## hexagonal calcium rhodium silicide CaRh₄Si₆ in P-6m2, hexagonal
r2SCAN meta-GGA results
theoretical bandgap: 0.0 eV

## monoclinic magnesium tungsten oxide in C2/m, monoclinic
HSE06 hybrid DFT results
theoretical bandgap: 4.5 eV
measured: MgWO4 (wolframite, monoclinic, P2/c): band gap 4.06 eV

## cristobalite-type BAsO4 in I-4
HSE06 hybrid DFT results
theoretical bandgap: 7.0 eV

## orthorhombic zinc chromate in Cmcm, orthorhombic
HSE06 hybrid DFT results
theoretical bandgap: 3.3 eV

## orthorhombic cesium palladium thallium arsenide CsPdTlAs₂ in Cmcm, orthorhombic, start: r²SCAN
GW (G0W0@r2SCAN) results
theoretical bandgap: 1.0 eV

## triclinic SrGa₂SiS₆ in P1, triclinic
HSE06 hybrid DFT results
theoretical bandgap: 3.7 eV

## tetragonal potassium copper hydride KCuH₂ in I4/mcm, tetragonal
r2SCAN meta-GGA results
theoretical bandgap: 0.7 eV

## tetragonal K₂TeI₂Cl₄ in I4/m, tetragonal
HSE06 hybrid DFT results
theoretical bandgap: 2.6 eV

## FeTiS in F-43m
HSE06 hybrid DFT results
theoretical bandgap: 2.2 eV

## orthorhombic calcium zinc phosphide Ca₂ZnP₂ in Cmc2₁, orthorhombic
HSE06 hybrid DFT results
theoretical bandgap: 1.7 eV

## LiYAsH in P-6m2
r2SCAN meta-GGA results
theoretical bandgap: 1.4 eV

## rhombohedral copper tantalum oxide CuTaO₃ in R-3c, rhombohedral
HSE06 hybrid DFT results
theoretical bandgap: 2.1 eV
measured: band gap 2.23 eV (powder, diffuse reflectance)

## PdCdAs in F-43m
r2SCAN+rVV10 results
theoretical bandgap: 0.0 eV

## orthorhombic potassium holmium titanium oxide KHoTi₂O₆ in Pmc2₁, orthorhombic
r2SCAN meta-GGA results
remark: 4f levels left out
theoretical bandgap: 3.0 eV

## orthorhombic TaNS in Pmmn, orthorhombic
HSE06 hybrid DFT results
theoretical bandgap: 1.6 eV

## orthorhombic strontium chlorite in Ccce, orthorhombic
HSE06 hybrid DFT results
theoretical bandgap: 4.0 eV

## LiTlO in Pmmn
HSE06 hybrid DFT results
theoretical bandgap: 1.4 eV

## Hg4Cl3 in C2/m
HSE06 hybrid DFT results
theoretical bandgap: 2.4 eV

## hexagonal ordered Cs₀.₅Li₀.₅NH₂ in P6₂22, hexagonal
G0W0 with spin-orbit coupling results
theoretical bandgap: 5.2 eV

## orthorhombic strontium magnesium phosphide Sr₂MgP₂ in Ibam, orthorhombic
HSE06 hybrid DFT results
theoretical bandgap: 2.0 eV

## K3SbSeS3 in R3c
HSE06 hybrid DFT results
theoretical bandgap: 3.1 eV

## SnP2Se6 in Fdd2
DD-r2SCANH with spin-orbit coupling results
theoretical bandgap: 2.0 eV

## Th5In3 in I4/mcm
r2SCAN meta-GGA results
theoretical bandgap: 0.0 eV

## SrHgF4 in C2/c
r2SCAN meta-GGA results
theoretical bandgap: 3.0 eV

## defect chalcopyrite cadmium thiogallate
HSE06 hybrid DFT results
theoretical bandgap: 3.3 eV
measured: band gap 3.44 eV

## KNbS2 in P63/mmc
HSE06 hybrid DFT results
theoretical bandgap: 1.4 eV

## rocksalt barium monoxide in Fm-3m, cubic
evGW0 results
theoretical bandgap: 4.1 eV
measured: band gap 3.8 eV

## orthorhombic rubidium auride in Cmcm, orthorhombic
HSE06 hybrid DFT results
theoretical bandgap: 0.2 eV

## tetragonal RaC₄O₄ in I4₁/a, tetragonal
DD-r2SCANH with spin-orbit coupling results
theoretical bandgap: 5.6 eV

## hexagonal thallium niobium oxide Tl₃NbO₄ in P6₃, hexagonal
r2SCAN meta-GGA results
theoretical bandgap: 3.2 eV

## orthorhombic KSr₃H₃I₄ in Pmm2, orthorhombic
r2SCAN+rVV10 results
theoretical bandgap: 3.7 eV

## alpha-sodium antimony disulfide
DD-r2SCANH with spin-orbit coupling results
theoretical bandgap: 1.9 eV
measured: optical gap 1.73 eV (at room temperature, by diffuse reflectance, on a powder)